Calculated properties

| formula | space group | case | lab value | functional | remark | cell volume per atom [A^3/atom] |
|---|---|---|---|---|---|---|
| AuAg3O6 | P1 | - | - | vdW-DF2 | - | 14.2 |
| In4RhIr | P4/mmm | - | - | SCAN | - | 20.8 |
| Ga2Ir2Mg | P4/mbm | at p = 3 GPa | - | OFR2 | - | 14.7 |
| CoMo2 | I4/mcm | - | - | SG4 | - | 13.6 |
| orthopyroxene magnesium metagermanate | - | -2.25% biaxial strain parallel to (001) | unstrained MgGeO3 (C2/c): volume = 10.88 Å³/atom (293 K, diffraction) | DFT-HSE06 | - | 11.0 |
| TaMo15 | Pm-3m | - | - | EAM (force field) | - | 15.7 |
| Ir2W3Ta | Cmmm | - | - | DFT-PBEsol | doubtful: it relaxed to a cell whose proportions differ from the given one's by over 8% | 15.5 |
| In4N3P | Cm | +0.8% biaxial strain parallel to (001) | - | N12 | - | 17.7 |
| WTaSSe3 | P-3m1 | at p = 8 GPa | - | r2SCAN+D3(BJ)-ATM+SOC | - | 18.5 |
| TiZrSSe3 | Pm | uniaxially strained by +1.5% along [001] | - | rev-vdW-DF2 | - | 22.8 |
| Ga5Al3As8 | Cm | at 4 GPa | - | DFT (LDA) | - | 21.2 |
| Cu6GeO8 | Fm-3m | at 6 GPa | - | AM05 | - | 11.9 |